DFT results

TaIrCo4 (F-43m)
functional: GGA-PBEsol
remark: without LO-TO splitting
maximum zone-center phonon frequency (no LO-TO splitting): 395 cm-1

WTi5Al2 (P-4m2)
functional: PET-OMat-S (machine-learned potential)
remark: without LO-TO splitting
maximum zone-center phonon frequency (no LO-TO splitting): 305 cm-1

MgZnSe2 (P-6m2), +1% uniaxial strain along [0001]
functional: LDA
remark: without LO-TO splitting
maximum zone-center phonon frequency (no LO-TO splitting): 332 cm-1

HfZrOsCo (F-43m)
functional: GGA-PBEsol
remark: without LO-TO splitting
maximum zone-center phonon frequency (no LO-TO splitting): 207 cm-1

Al5Cd (Pmma)
functional: PET-OMat-S (machine-learned potential)
remark: without LO-TO splitting
maximum zone-center phonon frequency (no LO-TO splitting): 277 cm-1

Rb2LaInTe4 (P2/m)
functional: SevenNet-0 (machine-learned potential)
remark: without LO-TO splitting
maximum zone-center phonon frequency (no LO-TO splitting): 118 cm-1

Ag4Cu3Al (I4/mmm)
functional: GGA-PBEsol
remark: without LO-TO splitting
maximum zone-center phonon frequency (no LO-TO splitting): 262 cm-1

CO2-III (Cmce), +2.25% biaxial strain in the (010) plane
functional: HSE06+D3
remark: without LO-TO splitting
maximum zone-center phonon frequency (no LO-TO splitting): 2451 cm-1
measured: CO2 (alpha-CO2 (cubic), Pa-3): highest zone-centre phonon = 2344 cm⁻¹ (film, 65 K, infrared transmission spectroscopy)

Lu (P63/mmc), +1.5% uniaxial strain along [11-20]
functional: vdW-DF2
remark: without LO-TO splitting
maximum zone-center phonon frequency (no LO-TO splitting): 117 cm-1

LaHI2 (P63/mmc)
functional: PET-OMat-S+D3(BJ) (machine-learned potential)
remark: without LO-TO splitting
maximum zone-center phonon frequency (no LO-TO splitting): 889 cm-1

Fe2PtAgNi4 (P4/mmm)
functional: GGA-PBEsol
remark: without LO-TO splitting
maximum zone-center phonon frequency (no LO-TO splitting): 260 cm-1

Lu2AsTe (P63/mmc)
functional: MACE-MPA-0 (machine-learned potential)
remark: without LO-TO splitting
maximum zone-center phonon frequency (no LO-TO splitting): 183 cm-1

Nb2CrSi6 (C222)
functional: MACE-MPA-0 (machine-learned potential)
remark: without LO-TO splitting
maximum zone-center phonon frequency (no LO-TO splitting): 423 cm-1

Zr8V3CrIr4 (Pm-3m)
functional: PET-OMat-S (machine-learned potential)
remark: without LO-TO splitting
maximum zone-center phonon frequency (no LO-TO splitting): 216 cm-1

SbNi8CuSn2 (P3m1)
functional: PET-OMat-S (machine-learned potential)
remark: without LO-TO splitting
maximum zone-center phonon frequency (no LO-TO splitting): 226 cm-1

BeCo2Si (P4/mmm)
functional: HSE
remark: without LO-TO splitting
maximum zone-center phonon frequency (no LO-TO splitting): 552 cm-1